Simulation summary

cesium hexabromotantalate(V) [C2/m, No. 12]
functional: mBEEF
formation energy: -1.38 eV per atom

Pt4ScBa3 [P4/mmm, No. 123]
functional: mBEEF
remark: doubtful: it includes the strain energy of another functional's geometry
formation energy: -0.77 eV per atom

C2H4As4 [Cc, No. 9]
functional: rVV10
formation energy: 0.09 eV per atom

Cu2ZnSnS4 [Ama2]
functional: DFT-PBEsol
formation energy: -0.48 eV per atom
measured: Cu2ZnSnS4 (I-4): formation enthalpy -468 kJ/mol, or -0.606 eV per atom (at 298 K, by reaction calorimetry from simple sulphides)

Cd3GeTe4 [Pm-3m, No. 221]
functional: DFT-PBEsol
formation energy: -0.22 eV per atom

Al3B5N5Sb3 [P3m1, No. 156]
functional: r2SCAN+rVV10
formation energy: 0.13 eV per atom

AuNi6Ir [P4/mmm, No. 123]
functional: DFT-PBEsol
formation energy: 0.04 eV per atom

Hg2Cd2SeTe3 [Ima2, No. 46]
functional: DFT-PBEsol
formation energy: -0.26 eV per atom

Sn2Ir [C2/m, No. 12]
functional: MACE-MPA-0 (machine-learned potential)
formation energy: -0.24 eV per atom

Sr2Pd4As3Pb [P-4m2, No. 115]
functional: LAK
remark: doubtful: it includes the strain energy of another functional's geometry
formation energy: -0.63 eV per atom

ordered Cd0.2Zn0.8O [I4/mmm, No. 139]
functional: MACE-MPA-0 (machine-learned potential)
formation energy: -1.33 eV per atom

NbSn4S8Se2 [P3m1]
functional: r2SCAN+rVV10
formation energy: -0.65 eV per atom

Ni4PtWSi6 [P4mm, No. 99]
functional: DFT-HSE06
remark: doubtful: it includes the strain energy of another functional's geometry
formation energy: -0.43 eV per atom

GaSc4YN6 [P3m1, No. 156]
functional: optB88-vdW
remark: doubtful: it includes the strain energy of another functional's geometry
formation energy: -2.02 eV per atom

Ni9FeZr2 [P4/mmm, No. 123]
functional: DFT (LDA)
remark: doubtful: it includes the strain energy of another functional's geometry
formation energy: -0.29 eV per atom

zinc zirconate [Pnma, No. 62]
functional: MACE-MPA-0 (machine-learned potential)
formation energy: -2.61 eV per atom

Ni3IrCa2P4 [P-4m2, No. 115]
functional: DFT-r2SCAN
remark: doubtful: it includes the strain energy of another functional's geometry
formation energy: -0.87 eV per atom

Cu3Mn [Pm-3m, No. 221]
functional: SCAN+rVV10
remark: not the ground state
formation energy: 0.01 eV per atom

wurtzite-derived Mg2SbN3 [Cmc21]
functional: rVV10
remark: doubtful: it includes the strain energy of another functional's geometry
formation energy: -0.45 eV per atom

titanium monotelluride [P-6m2, No. 187]
functional: DFT-HSE06
formation energy: -0.73 eV per atom

CuAg2AsSe4 [Ama2, No. 40]
functional: DFT-r2SCAN
remark: doubtful: it includes the strain energy of another functional's geometry
formation energy: -0.06 eV per atom

SnGa4Sb2Te [Fmm2, No. 42], Fmm2 atomic arrangement
functional: DFT-PBEsol
formation energy: -0.10 eV per atom

Ca4LiSn2 [R-3m]
functional: DFT-r2SCAN
formation energy: -0.63 eV per atom

AgSrGe3 [I4mm, No. 107]
functional: DFT-HSE06
formation energy: -0.25 eV per atom

Cd2Pb4Se5Te [P-3m1, No. 164]
functional: vdW-DF3-opt2
formation energy: -0.51 eV per atom

HoAgRb2F6 [P4/mcc, No. 124]
functional: DFT-r2SCAN
remark: doubtful: it includes the strain energy of another functional's geometry
formation energy: -3.18 eV per atom

Cu3Au-type Ni3Sn
functional: DFT-PBEsol
formation energy: -0.24 eV per atom
measured: Ni3Sn (LT, P63/mmc): formation enthalpy -99.6 kJ/mol (298 K, nominal composition Ni0.74Sn0.26, tin solution calorimetry)

RhBO3 [R-3c, No. 167]
functional: DFT-r2SCAN
formation energy: -1.79 eV per atom

SnMg2SiN4 [I-4, No. 82]
functional: MACE-MPA-0+D3(BJ) (machine-learned potential)
formation energy: -0.90 eV per atom

ZnHgPb2Se4 [Pmmm, No. 47]
functional: DFT (LDA)
remark: doubtful: it includes the strain energy of another functional's geometry
formation energy: -0.30 eV per atom

Fe4ULiAs4 [Cmmm, No. 65]
functional: optB88-vdW
remark: doubtful: it includes the strain energy of another functional's geometry
formation energy: -0.28 eV per atom

Sn3Cd3STe5 [Cm]
functional: WC
formation energy: -0.32 eV per atom